DFT results

MgCdZn2Te4 in Cm, +2.25% biaxial strain in the (001) plane
functional: PBE
lattice parameter a: 15.24 Å
unit-cell edge length b: 4.596 Å
c-axis lattice parameter: 7.697 Å
ρ: 4.884 g/cc
average nearest-neighbor distance: 2.735 Å
d_min(Te–first shell): 2.688 Å

hexagonal CsI3Mn in P6_3/mmc, no. 194
functional: r2SCAN
lattice parameter a: 8.283 Å
c-axis lattice parameter: 6.946 Å
ρ: 4.575 g/cc
average nearest-neighbor distance: 3.155 Å
measured: a = 8.18, c = 6.95 Å (single crystal, X-ray diffraction)

Co2PbSb3O8 in Ama2
functional: PBE+U
lattice parameter a: 6.098 Å
unit-cell edge length b: 12.22 Å
c-axis lattice parameter: 12.09 Å

monoclinic PtSi8Ti6Zr in Pm, no. 6
functional: r2SCAN
lattice parameter a: 5.020 Å
unit-cell edge length b: 3.683 Å
c-axis lattice parameter: 13.11 Å
ρ: 5.467 g/cc
average nearest-neighbor distance: 2.490 Å
cell angle beta (conventional cell): 90.94 degrees

BaAl2Si2 in Pnma, -2.25% biaxial strain in the (001) plane
functional: PBE
lattice parameter a: 9.867 Å
unit-cell edge length b: 4.166 Å
c-axis lattice parameter: 11.04 Å
ρ: 3.622 g/cc
average nearest-neighbor distance: 2.662 Å
d_min(Si–first shell): 2.482 Å
measured: BaAl2Si2 (Pnma): a = 10.074, b = 4.226, c = 10.865 Å (10 K, diffraction, on the paper's own axes)

MnFePt2 in Pmmm
functional: PBE
lattice parameter a: 2.778 Å
unit-cell edge length b: 3.695 Å
c-axis lattice parameter: 5.548 Å
ρ: 14.61 g/cc
average nearest-neighbor distance: 2.692 Å

trigonal Cr2P4PdRu in P-3m1, no. 164, ε_biax = -2.4% in the (0001) plane
functional: PBE
lattice parameter a: 3.265 Å
c-axis lattice parameter: 11.76 Å
ρ: 6.660 g/cc
average nearest-neighbor distance: 2.356 Å
d_min(P–first shell): 2.316 Å
largest P–ligand distance in the first coordination shell: 2.721 Å

monoclinic AlAsGa3P3 in Cm, no. 8, uniaxially strained by -3% along [010]
functional: PBEsol
lattice parameter a: 12.94 Å
unit-cell edge length b: 3.774 Å
c-axis lattice parameter: 6.796 Å
ρ: 4.099 g/cc
average nearest-neighbor distance: 2.353 Å
d_min(Ga–first shell): 2.339 Å

Li7Mn4CoO12 in C2, +2% biaxial strain in the (001) plane
functional: PBEsol
remark: not the ground state
lattice parameter a: 5.122 Å
unit-cell edge length b: 8.592 Å
c-axis lattice parameter: 9.480 Å
ρ: 4.177 g/cc
average nearest-neighbor distance: 1.954 Å
d_min(Li–first shell): 2.002 Å

Sr2LaNbO6 in Pmm2, -1.5% biaxial strain in the (001) plane
functional: PBEsol
lattice parameter a: 3.933 Å
unit-cell edge length b: 7.714 Å
c-axis lattice parameter: 5.572 Å
ρ: 4.941 g/cc
average nearest-neighbor distance: 2.085 Å
d_min(O–first shell): 1.845 Å

hexagonal AsB in P6_3/mmc, no. 194, ε_biax = +3% in the (0001) plane
functional: rev-vdW-DF2
lattice parameter a: 3.491 Å
c-axis lattice parameter: 7.319 Å
ρ: 3.687 g/cc
average nearest-neighbor distance: 2.015 Å
d_min(B–first shell): 2.015 Å
largest B–ligand distance in the first coordination shell: 2.015 Å
measured: unstrained AsB (zincblende, F-43m): density = 5.22 g/cm³ (300 K)

CsK2VF7 in P4/mbm
functional: PBE+U
lattice parameter a: 8.288 Å
c-axis lattice parameter: 5.831 Å

monoclinic H2KLiO2 in Pm, no. 6, ε_biax = -2% in the (100) plane
functional: PBE
lattice parameter a: 4.298 Å
unit-cell edge length b: 3.537 Å
c-axis lattice parameter: 5.425 Å
ρ: 1.689 g/cc
average nearest-neighbor distance: 1.403 Å
d_min(H–first shell): 0.969 Å

rhombohedral STeW in R3m, no. 160
functional: PBE+D3(BJ)
lattice parameter a: 3.320 Å
c-axis lattice parameter: 19.10 Å
ρ: 9.389 g/cc
average nearest-neighbor distance: 2.520 Å

monoclinic Co4Si4TiV2Zr in Pm, no. 6, ε_biax = +1% in the (001) plane
functional: PBE
lattice parameter a: 6.197 Å
unit-cell edge length b: 3.696 Å
c-axis lattice parameter: 6.890 Å
ρ: 6.199 g/cc
average nearest-neighbor distance: 2.380 Å
d_min(Si–first shell): 2.260 Å

rhombohedral BaPbSeTe in R3m, no. 160
functional: PBE
lattice parameter a: 4.699 Å
c-axis lattice parameter: 22.95 Å
ρ: 6.256 g/cc
average nearest-neighbor distance: 3.252 Å
d_min(Pb–first shell): 3.239 Å
largest Pb–ligand distance in the first coordination shell: 3.269 Å

orthorhombic CoNiSi2 in Pmc2_1, no. 26, ε_biax = -0.8% in the (001) plane
functional: PBEsol
lattice parameter a: 3.082 Å
unit-cell edge length b: 5.704 Å
c-axis lattice parameter: 5.231 Å
ρ: 6.276 g/cc
average nearest-neighbor distance: 2.253 Å
d_min(Ni–first shell): 2.273 Å

Ce3Al in Pm-3m
functional: LDA
lattice parameter a: 4.514 Å
ρ: 8.073 g/cc
average nearest-neighbor distance: 3.192 Å
measured: Ce3Al (hexagonal, P63/mmc): density = 6.342 g/cm³ (X-ray density)

monoclinic Mo5Nb2Ti in Cm, no. 8
functional: r2SCAN
lattice parameter a: 9.574 Å
unit-cell edge length b: 4.505 Å
c-axis lattice parameter: 6.396 Å
ρ: 9.146 g/cc
average nearest-neighbor distance: 2.723 Å
cell angle beta (conventional cell): 110.1 degrees

tetragonal MoNb2W2 in I4/mmm, no. 139, ε_biax = +1.5% in the (001) plane
functional: LDA
lattice parameter a: 3.217 Å
c-axis lattice parameter: 15.76 Å
ρ: 13.23 g/cc
average nearest-neighbor distance: 2.746 Å
d_min(Mo–first shell): 2.759 Å
largest Mo–ligand distance in the first coordination shell: 2.759 Å

GaAl3P2As2 in Pmm2
functional: PBE
lattice parameter a: 3.975 Å
unit-cell edge length b: 3.975 Å
c-axis lattice parameter: 11.23 Å
ρ: 3.391 g/cc
average nearest-neighbor distance: 2.418 Å

rhombohedral Al3GaO6 in R3, no. 146, ε_biax = -1.5% in the (0001) plane
functional: LDA
lattice parameter a: 4.713 Å
c-axis lattice parameter: 13.11 Å
ρ: 4.874 g/cc
average nearest-neighbor distance: 1.839 Å
d_min(Al–first shell): 1.834 Å
largest Al–ligand distance in the first coordination shell: 1.953 Å

TiWRu3Ni3 in Pmm2, +3% biaxial strain in the (100) plane
functional: PBE
lattice parameter a: 3.553 Å
unit-cell edge length b: 3.870 Å
c-axis lattice parameter: 7.804 Å
ρ: 11.00 g/cc
average nearest-neighbor distance: 2.611 Å
d_min(Ti–first shell): 2.627 Å

triclinic Cs6FeGe2O8 in P-1, no. 2
functional: PBE+U
lattice parameter a: 7.102 Å
unit-cell edge length b: 7.443 Å
c-axis lattice parameter: 8.368 Å